Calculated properties

According to RPBE+D3, the (11-20) InGaNAs surface in P3m1 (5.6 Å film) has an ionization potential (IP) of 4.61 eV.
At the PBE+D3(BJ) level, a neutral Sb vacancy defect (next to 3 Al and 1 In) in In2AlSb3 in P3m1 (24-atom cell, from the pure elements) (remark: doubtful) shows a formation energy of 2.82 eV.
According to DFT (PBEsol), SnSi3CGe3 in Cm has a unit-cell parameter a of 7.677 Å, a cell length b of 7.614 Å, a lattice constant c of 6.499 Å, a density ρ of 4.633 g/cm^3, a mean nearest-neighbour distance of 2.142 Å and a cell angle beta (conventional cell) of 125.2 °.
At the DFT (PBEsol) level, AgCu2AuSn2 in I4mm shows an E_form of -0.05 eV atom⁻¹.
According to r2SCAN meta-GGA, In4AlPAs4 in Imm2 has an electron band mass of 0.05 m_e.
At the r2SCAN meta-GGA level, the (010) PdNiGe2 surface in Pmc2_1 (17.8 Å film) shows an electronic density of states near the Fermi level (within about 0.2 eV) of 0.374 states/eV per atom.
According to DFT-LDA, neutral antisite C on the Si sublattice (site 2 of 4) in MoSi4C5 in P3m1 (40-atom cell) (remark: doubtful: the average over energy may be far from the value at the Fermi level itself, and can even change the other way) has an electronic density of states near the Fermi level (within about 0.4 eV) of 0.225 states/eV per atom.
At the PBE+D3(BJ) level, a sheet of WMoTe4 in Pmn21 (2 layers) shows a cleaving energy of 0.59 J/m2.
At the SCAN level, zinc-blende CdS in F-43m shows an average volume per atom of 25.1 Å³/atom. Measurements on it find a volume of 24.81 Å³/atom (diffraction).
According to DFT (PBEsol), the (10-10) δ′-NbN surface in P6_3/mmc (10.2 Å film) has a γ_surf of 2.59 J/m2.
According to DFT (PBEsol), the (11-20) ordered Ta0.5Nb0.5C surface in P-6m2 (5.5 Å film) has a γ_surf of 2.31 J/m2.
At the DFT (PBEsol) level, an Y substitutional on Gd in α-GdB3O6 (1 in 4) shows an energy of substitution of -0.13 eV.
According to revPBE, a substitutional Mo atom in α-W (1 in 32) (remark: doubtful: it includes the strain energy of another functional's geometry) has an energy of substitution of 0.01 eV.
At the SevenNet-l3i5 (machine-learned potential) level, TiCoSi in Pnma shows an average volume per atom of 12.9 Å³/atom.
At the DFT (PBE) level, a neutral O interstitial defect in NbWMoSi6 in Fmm2 (27-atom cell, from the pure elements) shows a formation energy of 1.17 eV.
According to SCAN, ordered Ba0.5Ca0.5PbTi2O6 in Amm2 (remark: doubtful: it relaxed to a cell whose proportions differ from the given one's by over 8%) has an alloy formation enthalpy from the Pmm2 parent compounds BaPbTi2O6 and CaPbTi2O6 of 2.425 meV atom⁻¹.
According to DFT-LDA, the (11-20) wurtzite ZnTe surface (6.5 Å film) (remark: doubtful: it includes the strain energy of another functional's geometry) has a γ_surf of 0.46 J/m2. In experiments on ZnTe (F-43m), the surface energy is 0.56 J/m² ((110) face, fracture energy, fracture experiments).
At the DFT (PBEsol) level, CaCu5-type LaCu5 in P6/mmm shows a density ρ of 8.261 g/cm^3, a mean nearest-neighbour distance of 2.584 Å, a unit-cell parameter a of 5.105 Å, a lattice constant c of 4.067 Å and a Cu–neighbour distance averaged over the 6 closest atoms of 2.520 Å. In experiments on it, a = 5.18, c = 4.13 Å (D2d).
At the DFT (PBE) level, the (110) zinc-blende Sn0.5Ge0.5 surface (6.6 Å film, hydrogen-capped) shows an ionization potential (IP) of 4.67 eV.
According to rev-vdW-DF2, a 2D slab of ordered GeS0.5Se0.5 in Pmc2_1 (1 layer) has a cleaving energy of 0.49 J/m2.
At the DFT (PBE) level, ordered AlP0.25As0.75 in Pmm2 shows an average volume per atom of 22.8 Å³/atom.
At the DFT (PBEsol) level, the (001) ordered Ge0.5Si0.5O2 surface in P2_1 (14.1 Å film) shows an ionization potential (IP) of 8.08 eV.
At the DFT (PBEsol) level, the (010) surface of TaMo5 in Cmmm (20.2 Å film) (remark: doubtful) shows an electronic density of states near the Fermi level (within about 0.2 eV) of 0.692 states/eV per atom.
At the HSE06@PBE level, the (010) ordered CdS0.25Se0.75 surface in Cm (6.5 Å film) shows a calculated minimum direct band gap of 2.536 eV.